Simulation summary

copper indium disulfide (P3m1) was studied in r²SCAN, where its V/N equals 21.3 Å³/atom. Experimentally, CuInS2 (I-42d) has a volume of 21.22 Å³/atom (diffraction).
Within r²SCAN, Zr3NbTi4Ge4 (Amm2) is found to have a V/N of 17.6 Å³/atom.
Ta3W2Cu (P4/mmm) was studied in SevenNet-l3i5 (machine-learned potential), where its V/N equals 16.4 Å³/atom.
LaYIr2B2N2 (P4mm) was studied in revTPSS, where its V/N equals 13.5 Å³/atom.
Hf4Mo (I4/m) was studied in HSE, where its V/N equals 21.3 Å³/atom.
Within MACE-MPA-0 (machine-learned potential), Ba3SnS4O (R3m) is found to have a V/N of 30.9 Å³/atom.
Within HSE, GaAlIn2PAs3 (Pmm2) is found to have a V/N of 24.9 Å³/atom.
chalcopyrite AgTlSe2 (I-42d) was studied in HISS, where its V/N equals 28.8 Å³/atom. Measurements on AgTlSe2 (P-31m) find a volume of 28.01 Å³/atom (diffraction).
Within r²SCAN, Ta10ZrV (C2/m) is found to have a V/N of 18.0 Å³/atom.
Within LDA, Ta3Tl (P4/mmm) is found to have a V/N of 18.3 Å³/atom.
Within Hartree-Fock, NaRhSe2 (R3m) is found to have a V/N of 21.8 Å³/atom.
ScCuSe2 (C2/m) was studied in vdW-DF, where its V/N equals 22.8 Å³/atom.
Within GGA-PBEsol, NbRuIrCo (Pmmm) (pressurized to 4.5 GPa) is found to have a V/N of 13.4 Å³/atom.
W2CuAl (Pmmm) was studied in LDA, where its V/N equals 14.1 Å³/atom.
silver tantalate (C2/m) (+1.6% isotropic strain within the (010) plane) was studied in PET-OMAD-S (machine-learned potential), where its V/N equals 14.6 Å³/atom. Experiment gives unstrained AgTaO3 (R3c) a volume of 12.10 Å³/atom (diffraction).
Within GGA-PBEsol, fluorite-type platinum dialuminide (-3.6% axial strain in the [001] direction) is found to have a V/N of 16.9 Å³/atom. As measured, unstrained PtAl2 (Fm-3m) has a volume of 17.20 Å³/atom (diffraction).
Within MS-PBEl, Al3AsSb2 (P3m1) is found to have a V/N of 27.8 Å³/atom.
ZrPt2Ni (P4/mmm) was studied in PET-OMat-S (machine-learned potential), where its V/N equals 15.5 Å³/atom.
RbLaTl2I6 (R3) was studied in HSE, where its V/N equals 52.1 Å³/atom.
Within r²SCAN+D3(BJ), Cu2CdSnTeS3 (Cm) is found to have a V/N of 22.8 Å³/atom.
Within optPBE-vdW, InGa3P3Sb (P3m1) (-0.8% isotropic strain within the (11-20) plane) is found to have a V/N of 24.5 Å³/atom.
Within r²SCAN+SOC, In2PdClBr3 (Amm2) is found to have a V/N of 33.2 Å³/atom.
SnGeSeTe (P4mm) was studied in SOGGA11, where its V/N equals 25.8 Å³/atom.
Within MACE-MPA-0 (machine-learned potential), Pd5SiAs (P4/mmm) is found to have a V/N of 15.6 Å³/atom.
Within r²SCAN+SOC, Ta3Ru (P4/mmm) is found to have a V/N of 16.8 Å³/atom.
Pd3Zn (I4/mmm) was studied in PET-OMAD-S (machine-learned potential), where its V/N equals 14.2 Å³/atom.
Within HSE, NiTa2S2O4 (Cm) is found to have a V/N of 14.4 Å³/atom.
Within PET-OMat-S (machine-learned potential), Ti3Mo2Zn (P4/mmm) is found to have a V/N of 15.9 Å³/atom.
WOF3 (Cmcm) (+2.4% isotropic strain within the (100) plane) was studied in rVV10, where its V/N equals 13.4 Å³/atom.
tungsten digermanide (I4/mmm) was studied in PET-OMAD-S (machine-learned potential), where its V/N equals 14.9 Å³/atom.
magnesium telluride (R-3m) was studied in MACE-MPA-0+D3(BJ) (machine-learned potential), where its V/N equals 32.1 Å³/atom. Experimentally, MgTe (P63mc) has a volume of 33.00 Å³/atom (diffraction).
CoV (Pm-3m) was studied in r²SCAN-L, where its V/N equals 12.1 Å³/atom.